Computed values

| Compound | Symmetry | Case | Method | Remark | Result | measured |
|---|---|---|---|---|---|---|
| K4ZnP2 | R-3m | - | PET-OMAD-S (machine-learned potential) | - | mean atomic volume 33.2 Å³/atom | volume 34.53 Å³/atom (diffraction) |
| Co3V2 | I4/mmm | - | MACE-MPA-0 (machine-learned potential) | - | lowest q = 0 optical phonon frequency ν_opt (minus sign if imaginary) 88.86 cm⁻¹ | - |
| SnMgTe2 | R-3m | P = 1 GPa | r²SCAN | - | a 4.333 Å; lattice parameter c 42.64 Å; ρ 5.723 g/cm^3; mean nearest-neighbour (NN) spacing 3.041 Å; shortest Te nearest-neighbour distance 2.982 Å; maximum distance from Te to its first-shell neighbors 3.160 Å | - |
| AlIn3As4 | Amm2 | - | r²SCAN | - | mean atomic volume 27.0 Å³/atom | - |
| ZnPd6W | P4/mmm | - | MS-B86bl | - | mean atomic volume 14.6 Å³/atom | - |
| TaLuYAsO8 | I-4m2 | - | HSE06+BSE | doubtful | lowest direct exciton binding energy 0.819 eV; spectral position of the lowest-energy bright exciton 5.322 eV; refractive index n at 589 nm with electron-hole interaction 1.966 | - |
| CuZnSrGe2 | I-4m2 | - | optB88-vdW | - | E_f -0.42 eV per atom | - |
| LuNa3I6 | R3 | - | PBEsol | - | C13 11.91 GPa; C33 22.57 GPa; C44 7.14 GPa; polycrystalline Poisson's ratio ν (Hill average) 0.329; longitudinal wave velocity of the polycrystalline aggregate 2.265 km s⁻¹; transverse elastic wave velocity in the polycrystal 1.142 km s⁻¹ | - |
| PtSn3S4Se2Te2 | Cm | - | r2SCAN+D3(BJ) | - | E_f -0.42 eV per atom | - |
| ZrLaPO6 | P312 | - | r2SCAN+D3(BJ)-ATM | without LO-TO splitting | ω_max(Γ) 747 cm⁻¹ | - |
| In2Zr6N | Fm-3m | - | WC | - | mean atomic volume 19.7 Å³/atom | - |
| AgCuAu6Sc4 | I4mm | - | HSE06 | - | density of states N(E) averaged over approximately EF ± 0.4 eV 0.278 states/eV per atom; G_VRH 48.52 GPa; Hill-averaged Young's modulus 128.2 GPa; max. Γ phonon freq. (computed cell) 245.5 cm⁻¹; polycrystalline Poisson's ratio ν (Hill average) 0.321; longitudinal wave velocity of the polycrystalline aggregate 3.957 km s⁻¹ | - |